## AgIr2Cd3 in P4/mmm
r2SCAN results
formation energy: 0.15 eV/atom

## ordered SnSi1.5Ge0.5C2 in R3m
r2SCAN+SOC results
formation energy: 0.43 eV/atom

## ZnPtRhHf in I-4m2
HSE06 results
formation energy: -1.06 eV/atom

## Mo2Nb in Fd-3m
LDA results
formation energy: 0.11 eV/atom

## PtBaSe in P63/mmc
HSE06 results
remark: doubtful: it includes the strain energy of another functional's geometry
formation energy: -1.36 eV/atom

## AuCu in P6/mmm
optB86b-vdW results
formation energy: 0.12 eV/atom
expt.: AuCu (P4/mmm): formation enthalpy -17.99 kJ/mol, or -0.09323 eV/atom (320 K, liquid tin solution calorimetry)

## YInSc2N4 in Cmmm
WC results
remark: doubtful: it includes the strain energy of another functional's geometry
formation energy: -1.62 eV/atom

## BiKSTe in R3m
LDA results
formation energy: -0.81 eV/atom

## Ag2B in P63/mmc
PBEsol results
formation energy: 0.70 eV/atom

## Zr5MoSi4 in P4/m
r2SCAN results
formation energy: -0.88 eV/atom

## BaPt2BAs in I4mm
r2SCAN+D3(BJ) results
formation energy: -0.57 eV/atom

## IrNi7Ta4 in C2/m
HSE06 results
formation energy: -0.16 eV/atom

## ZnSn2PbSe4 in Cm
r2SCAN+rVV10+SOC results
formation energy: -0.51 eV/atom

## ordered Mg1.5Zn0.5Au in Cmmm
MS-PBEl results
remark: doubtful: it includes the strain energy of another functional's geometry
formation energy: -0.50 eV/atom

## In2S2Te in Immm
PET-OMat-S (machine-learned potential) results
formation energy: -0.37 eV/atom

## ordered Cd0.4Hg0.4Zn0.2Se in Cm
HSE06 results
formation energy: -0.60 eV/atom